First-principles data

Crystal  Symmetry  Case  Method  Remark  Result  experiment
Ru2CaGeAs  I4mm, tetragonal  ε_biax = +1% in the (100) plane  HSE  -  average DOS within approximately ±0.2 eV of the Fermi level 0.385 states/eV per atom; strain energy 2.515 meV/atom; average in-plane normal stress (+ tensile, − compressive) 2.208 GPa  -
AlAuTa  P63/mmc, hexagonal  -  HSE  -  formation energy -0.23 eV/atom  -
AuIrSr2C  P4/mmm, tetragonal  -  GGA-PBEsol  -  intrinsic resistivity at 300 K 14.7 μΩ·cm  -
Mo2WNb  F-43m, cubic  -  HSE  -  formation energy -0.07 eV/atom  -
Sr2SbI  R-3m  -  r²SCAN  -  formation energy -1.64 eV/atom  -
RuLaBa2O6  P-1, triclinic  ε_biax = +0.5% in the (100) plane  vdW-DF-C09  not the ground state  max. atomic spin moment m_s 1.865 Bohr magnetons  unstrained RuLaBa2O6 (P-1): ordered moment = 1.96 μB (powder, for Ru, neutron diffraction)
VCu3S3Se  R3m, rhombohedral  -  revPBE0  -  calculated band-gap energy 2.64 eV  -
zinc-blende InSb  F-43m  -1% uniaxial strain along [110]  r²SCAN  without LO-TO splitting  top zone-centre optical mode 175 1/cm  unstrained InSb (F-43m): highest zone-centre phonon = 179.5 cm⁻¹ (300 K, THz-TDS and far-FTIR reflectivity)
Al4PAs2Sb  P-42m, tetragonal  +1.2% uniaxial deformation along [110]  DSH  -  calculated smallest direct gap 1.243 eV  -
TaAs2  C2/m  -  HSE  -  calculated band-gap energy 0.00 eV  -
CaBiS2Br  C2/m  +2% biaxial strain in the (010) plane  HSE  -  calculated smallest direct gap 2.951 eV  -
rock-salt chromium monocarbide  -  -  MACE-MPA-0 (machine-learned potential)  without LO-TO splitting  top zone-centre optical mode 187 1/cm  -